DFT results

Within DFT (r2SCAN), Ca3Zn2Ga9 (space group Immm, #71) is found to have a mean atomic volume of 19.1 Å³/atom.

Mn2Pd3Pt4 (space group C2/m, #12) was studied in DFT (r2SCAN), where its mean atomic volume equals 15.0 Å³/atom.

Within r2SCAN+rVV10, BaAuAs (space group P-6m2, #187) is found to have a mean atomic volume of 27.1 Å³/atom.

Within DFT (r2SCAN), BaCd2F6 (space group P-31m, #162) is found to have a mean atomic volume of 18.2 Å³/atom.

ScVC2 (space group P63/mmc, #194) was studied in DFT (r2SCAN), where its mean atomic volume equals 10.6 Å³/atom.

CeRhC2 (space group P43, #78) was studied in DFT (r2SCAN), where its mean atomic volume equals 14.7 Å³/atom. As measured, it has a volume of 14.69 Å³/atom (diffraction).

Within r2SCAN+rVV10, CsScP2S7 (space group C2, #5) is found to have a mean atomic volume of 25.6 Å³/atom.

LiMgCoF6 (space group P42nm, #102) was studied in r2SCAN+U, where its mean atomic volume equals 10.6 Å³/atom.

La4Cd2TlIn (space group R-3m, #166) was studied in DFT (r2SCAN), where its mean atomic volume equals 30.9 Å³/atom.

Sc6Ag3Zn (space group P21/m, #11) was studied in DFT (r2SCAN), where its mean atomic volume equals 20.5 Å³/atom.

Sr2Ni3CuSb4 (space group P-4m2, #115) was studied in DFT (r2SCAN), where its mean atomic volume equals 21.0 Å³/atom.

MnFe6P4 (space group P-6m2, #187) was studied in DFT (r2SCAN), where its mean atomic volume equals 11.4 Å³/atom.